DFT results

mTASK predicts that a (100)-oriented CaAl2Se4 surface in I422 (d_slab = 14.9 Å) has an E_vac − E_VBM of 6.63 eV. SevenNet-l3i5 (machine-learned potential) predicts that Cr2CoIrC in C2/m has a volume of 11.0 Å3/atom. GGA-PBEsol predicts that Mo substituting for Ti in TiTa5 in P21/m (1 in 4) has a density of states within about 0.4 eV of the Fermi energy of 1.350 states/eV per atom. PBEsol+DMFT predicts that Ni substituting for Mo (Ni_Mo) in D019 MoCo3 in P63/mmc (sublattice concentration 1/6) has a largest paramagnetic-state d-shell local moment at long times of 0.388 Bohr magnetons and a largest instantaneous d-shell magnetic moment of 1.774 Bohr magnetons. DFT-LDA predicts that the (110) surface of Ca5Pd4Ag in P4/mmm (9.9 Å film) has a calculated band gap Eg of 0.00 eV. vdW-DF3-opt1 gives Sb substituting for Sn (Sb_Sn) (site 2 of 3) in La2PdCu3Sn4 in C222 (sublattice concentration 1/12) (remark: doubtful: it includes the strain energy of another functional's geometry) a ΔE_sub of 0.02 eV. GGA-PBEsol predicts that Ba4SnF10 in I4/m has an E_f of -3.52 eV per atom. rVV10 gives Sb4Te3 in R-3m a unit-cell edge length a of 4.405 Å and a unit cell dimension c of 84.54 Å. In the lab, it shows a = 4.275, c = 83.564 Å (293 K, diffraction).